{"formula": "Lu₈Si₄O₁₉(O₂)", "sg": "No. 1", "xc": "PBE0", "computed band gap E_g [eV]": 6.80}
{"formula": "Ba₂AgO₃", "sg": "No. 57", "xc": "HSE06", "computed band gap E_g [eV]": 1.98}
{"formula": "MgZn2O3", "sg": "Cmc21", "xc": "DD-RSH-CAM with spin-orbit coupling", "computed band gap E_g [eV]": 5.15, "experiment": "MgZn2O3 (alloy, P63mc): band gap = 3.99 eV (film, optical transmission)"}
{"formula": "W2O5", "sg": "C2/c", "xc": "HSE06", "computed band gap E_g [eV]": 0.00}